Crystal; Space group; Case; experiment; Theory; Remark; Result
SrH2GeO4; #122; -; -; DFT-PBEsol; -; direction-averaged hole mass mh (harmonic mean) 2.698 m0
HfSnO4; Cmmm; -; -; MACE-MPA-0+D3(BJ) (machine-learned potential); -; formation energy per atom -2.83 eV/atom
RuTiSr2O6; #87; -; -; MACE-MPA-0 (machine-learned potential); without LO-TO splitting; top zone-centre optical mode 697 cm-1
AlIn5P6; #8; under uniaxial strain of +1.5% in the [001] direction; -; SevenNet-0 (machine-learned potential); -; atomic volume 25.5 A^3/atom
Sr3GeSe4; #221; -; -; DFT-r2SCAN; -; atomic volume 29.1 A^3/atom
SnGeS4; #164; same cell size and shape as SnGeSe4; -; rev-vdW-DF2; -; "average distance from each atom to its closest neighbor 2.580 Å; ⟨dNN⟩ (S site, 3-fold coordination) 2.580 Å"
HgZrCO; P3m1; -; -; MACE-MPA-0 (machine-learned potential); -; lowest zone-center optical phonon frequency (negative if imaginary) 12.50 cm-1
fluorite-type copper dialuminide; #225; -; CuAl2 (I4/mcm): bulk modulus = 113.4 GPa (4.2 K, ultrasonic pulse-echo); DFT-PBE; -; bulk modulus 95 GPa
Al6NbTa; #12; 2 GPa; -; rSCAN; -; electronic density of states near the Fermi level (within about 0.2 eV) 0.115 states/eV per atom
BiSbTe3; #160; -; -; HSEsol; -; theoretical direct gap Eg,dir 0.277 eV
Hg4S2SeTe; P3m1; P3m1 order with 20% unlike pairs; -; DFT-PBE; doubtful: it includes the strain energy of another functional's geometry; configurational energy relative to the ordered P3m1 structure containing 40% unlike pairs -0.887 meV per atom
In5AlN6; Cm; -; -; DFT-HSE06; -; theoretical direct gap Eg,dir 1.198 eV
Lu3C2I; P-3m1; -; -; HSE06@PBE; -; theoretical direct gap Eg,dir 1.219 eV
PbK2PBr; #65; -; -; DFT-HSE06; doubtful: the step to a band edge, which was taken from another method's bands, may not hold here; theoretical energy band gap 0.00 eV
FeCo2NiB2; Cm; +2% biaxial strain in the (010) plane; -; DFT-PBEsol; -; "unit-cell edge length a 7.067 Å; cell parameter along the b axis 4.086 Å; unit-cell edge length c 5.036 Å; volumetric mass density 8.134 g/cm3; average distance from each atom to its closest neighbor 2.101 Å; distance from boron to the closest atom in its first coordination shell 2.037 Å"
sinoite (disilicon dinitride oxide); -; -3% (010) biaxial strain; "Si2N2O (Cmc21): a = 8.843, b = 5.473, c = 4.835 Å (on the paper's own axes); unstrained Si2N2O (orthorhombic, Cmc21): density = 2.81 g/cm³ (theoretical (full) density)"; DFT-PBEsol; -; "unit-cell edge length a 8.653 Å; cell parameter along the b axis 5.586 Å; unit-cell edge length c 4.719 Å; volumetric mass density 2.917 g/cm3; average distance from each atom to its closest neighbor 1.655 Å; distance from silicon to the closest atom in its first coordination shell 1.621 Å"